Simulation summary

formula; symmetry; system; theory; remark; result; experimental value
TiNi2Cu; P4/mmm, tetragonal; -; DFT-PBEsol; -; heat of formation -0.3 eV atom⁻¹; -
Ti3N; R-3c, rhombohedral; -; GFN1-xTB (tight binding); -; volume per atom 14 Å3/atom; -
Ba2HfS2Te2; I4/mmm, tetragonal; -; DFT-HSE06; doubtful: it includes the strain energy of another functional's geometry; heat of formation -1.9 eV atom⁻¹; -
GeClBr; Pmn21, orthorhombic; -; DFT (LDA); -; volume per atom 26 Å3/atom; -
SnSi3; Cmcm, orthorhombic; -0.75% biaxial strain parallel to (100); DFT-r2SCAN; -; volume per atom 23 Å3/atom; -
TiNbRu2; P4/mmm; -; HSE12; -; "elastic constant C13 171.1 GPa; elastic constant C33 441.9 GPa; elastic constant C44 109.4 GPa; Poisson's ratio ν_H in the Hill approximation 0.300; longitudinal sound velocity v_l (polycrystalline) 6.621 km s⁻¹; polycrystalline shear wave velocity 3.537 km s⁻¹"; -
SrCaCu2; Fm-3m; -; DFT-PBEsol; -; "D(E) averaged from about 0.2 eV below to about 0.2 eV above E_F 0.750 states/eV per atom; average v_F 5.511 10⁵ m/s; isotropic shear modulus μ (Hill approximation) 19.01 GPa; Young's modulus (Voigt–Reuss–Hill average) 48.83 GPa; elastic constant C11 62.37 GPa; elastic constant C12 25.39 GPa"; -
Ca3Mg2Cu2As4; P-3m1; -; vdW-DF3-opt1; doubtful: the gap is so narrow that the bands may be inverted; harmonic average of the effective mass of holes over crystal directions 0.116 m0; -
CaI2; R-3m; -; PBEsol+D3(BJ); -; volume per atom 37 Å3/atom; -
CaAg2; Imma, orthorhombic; -; BEEF-vdW; -; volume per atom 25 Å3/atom; volume 23.05 Å³/atom (diffraction)
Be6S5O; P31m, trigonal; +1.6% biaxial strain parallel to (0001); DFT-r2SCAN; -; "lowest optical phonon frequency at Γ (imaginary shown as negative) 182.8 1/cm; average high-frequency dielectric constant 4.835; directionally averaged long-wavelength refractive index 2.199; birefringence (n_e − n_o) 0.013"; -
Sc2ZrN2; Immm, orthorhombic; -; DFT-r2SCAN; -; "cell parameter a 3.223 angstrom; length of lattice vector b 4.478 angstrom; c lattice constant 9.831 angstrom; density 4.896 g/cm³; mean nearest-neighbour (NN) spacing 2.216 angstrom"; -